Simulation summary

CoNi3Sn4 (R3) | DFT (r2SCAN) | DOS near EF (about ±0.2 eV): 0.557 states/eV per atom
Sr₂ZrNbO₆ (I4/m, #87), (100) biaxial strain, ε = -1.2% | DFT-PBE | DOS near EF (about ±0.2 eV): 0.242 states/eV per atom | E_strain: 3.883 meV/atom | direction-averaged in-plane stress σip (positive for tension): -3.753 GPa
YTiGe (P4/nmm), -2.4% biaxial strain in the (001) plane | DFT (LDA) | DOS near EF (about ±0.2 eV): 1.112 states/eV per atom
NbWCO (Pmma, #51), at the lattice parameters of NbWCN | DFT (r2SCAN) | DOS near EF (about ±0.2 eV): 0.451 states/eV per atom
MoSiC₂ (P-4m2, #115) | PW91 | DOS near EF (about ±0.2 eV): 0.688 states/eV per atom | mean Fermi velocity ⟨vF⟩: 3.818 10⁵ m/s
NbSnS2Se2 (Cm) | PBE+D3(BJ) | DOS near EF (about ±0.2 eV): 0.478 states/eV per atom
Li₂Ag₃In₃ (Cm, #8), (001) biaxial strain, ε = +3% | PBE+D3(BJ) (remark: doubtful: the k-mesh, or the interpolation on it, may be too coarse) | DOS near EF (about ±0.2 eV): 0.303 states/eV per atom
B2 NiAl | DFT (LDA) | DOS near EF (about ±0.2 eV): 0.395 states/eV per atom | mean Fermi velocity ⟨vF⟩: 7.245 10⁵ m/s
GdAu₂ (P6/mmm, #191), at 3 GPa | DFT-PBEsol | DOS near EF (about ±0.2 eV): 0.814 states/eV per atom | spin polarization near the Fermi level: -17.18 % | VRH shear modulus G: 25.97 GPa | VRH Young's modulus: 72.21 GPa | elastic stiffness c11: 199.8 GPa | elastic stiffness c12: 164.0 GPa
InBi (Fm-3m, #225) | PBE+SOC | DOS near EF (about ±0.2 eV): 0.470 states/eV per atom | mean Fermi velocity ⟨vF⟩: 11.64 10⁵ m/s
NbTaSi (Ima2, #46) | optB88-vdW | DOS near EF (about ±0.2 eV): 0.644 states/eV per atom
HfTaC₂ (P4/mmm, #123) | DFT (r2SCAN) | DOS near EF (about ±0.2 eV): 0.250 states/eV per atom | mean Fermi velocity ⟨vF⟩: 8.594 10⁵ m/s
fluorite-type Al2Cu (Fm-3m) | LDA (VWN) | DOS near EF (about ±0.2 eV): 0.287 states/eV per atom | mean Fermi velocity ⟨vF⟩: 11.41 10⁵ m/s
ScPt3 (Pm-3m), on the lattice of YPt3 | DFT-PBEsol | DOS near EF (about ±0.2 eV): 0.753 states/eV per atom | mean Fermi velocity ⟨vF⟩: 3.633 10⁵ m/s | direction-averaged Drude plasma frequency: 4.622 eV | direction-averaged ρλ: 10.32 10⁻¹⁶ Ω m²
Al₃AsSe₃ (R3m, #160) | DFT (r2SCAN) | DOS near EF (about ±0.2 eV): 0.509 states/eV per atom
MnPtAs (F-43m, #216) | DFT-PBE | DOS near EF (about ±0.2 eV): 0.263 states/eV per atom | mean Fermi velocity ⟨vF⟩: 6.443 10⁵ m/s | spin polarization near the Fermi level: 90.18 % | largest local magnetic moment (spin contribution): 3.669 μ_B
Hf₃BC₂ (I4/mmm, #139) | DFT-PBEsol | DOS near EF (about ±0.2 eV): 0.268 states/eV per atom
AlBP₂ (P-3m1, #164) | DFT (LDA) | DOS near EF (about ±0.2 eV): 0.295 states/eV per atom
IrRhAg₆ (P-6m2, #187) | vdW-DF2 | DOS near EF (about ±0.2 eV): 0.821 states/eV per atom
L12 NiPt₃ | DFT-PBEsol | DOS near EF (about ±0.2 eV): 1.582 states/eV per atom | spin polarization near the Fermi level: -43.95 % | VRH shear modulus G: 99.29 GPa | VRH Young's modulus: 265.4 GPa | elastic stiffness c11: 368.8 GPa | elastic stiffness c12: 221.4 GPa
EuGaO₃ (C2/m, #12), +0.8% axial strain in the [100] direction | DFT-PBEsol | DOS near EF (about ±0.2 eV): 0.878 states/eV per atom | spin polarization near the Fermi level: 100 % | largest local magnetic moment (spin contribution): 5.968 μ_B | E_strain: 0.316 meV/atom | σ (uniaxial, tension positive): 0.954 GPa
Zr2NbRu3Si3 (Amm2), -2% uniaxial strain along [010] | DFT-PBEsol | DOS near EF (about ±0.2 eV): 0.592 states/eV per atom | E_strain: 4.731 meV/atom | σ (uniaxial, tension positive): -5.083 GPa
LaCo₂GeSi (I4mm, #107) | DFT-PBE | DOS near EF (about ±0.2 eV): 0.842 states/eV per atom
fluorite-type NiSi₂, at 16 GPa | DFT-PBE | DOS near EF (about ±0.2 eV): 0.287 states/eV per atom | mean Fermi velocity ⟨vF⟩: 6.224 10⁵ m/s | direction-averaged Drude plasma frequency: 5.368 eV | direction-averaged ρλ: 13.22 10⁻¹⁶ Ω m² [expt.: NiSi2 (Fm-3m) at ambient pressure: plasma energy = 4.6 eV]